Simulation summary

MnP-type chromium phosphide
functional: PBEsol
volume per atom: 12 Å³ per atom
observed: volume = 12.47 Å³/atom (diffraction)

CuZr3 (space group Pm-3m, No. 221)
functional: MS2
volume per atom: 20 Å³ per atom

Zn3P2 (space group Ia-3)
functional: PBE
volume per atom: 19 Å³ per atom
observed: Zn3P2 (P42/nmc): volume = 18.59 Å³/atom (diffraction)

Ir3PdGeSi (space group Pmma, No. 51), at 12 GPa
functional: r²SCAN
volume per atom: 14 Å³ per atom

SnHfGeSiO8 (space group P2, No. 3)
functional: MACE-MPA-0 (machine-learned potential)
volume per atom: 10 Å³ per atom

CoMo (space group R-3m, No. 166), +1.5% isotropic strain within the (0001) plane
functional: PBE
volume per atom: 14 Å³ per atom

HfCe2O6 (space group Immm, No. 71), uniaxial strain ε = +1% along [100]
functional: PBEsol
volume per atom: 12 Å³ per atom

ordered Hf0.5Zr0.5GeO4 (space group Pmmm, No. 47)
functional: PET-OMat-S (machine-learned potential)
volume per atom: 12 Å³ per atom

SnCuAg2 (space group P3m1, No. 156)
functional: r²SCAN
volume per atom: 18 Å³ per atom

D03 GaMn3, uniaxial strain ε = +3% along [110]
functional: PBEsol
volume per atom: 12 Å³ per atom

NiCoSSe (space group P-6m2, No. 187)
functional: MACE-MPA-0 (machine-learned potential)
volume per atom: 14 Å³ per atom

ordered Mg0.5Zn0.5Se (space group P3m1, No. 156)
functional: PBEsol
volume per atom: 24 Å³ per atom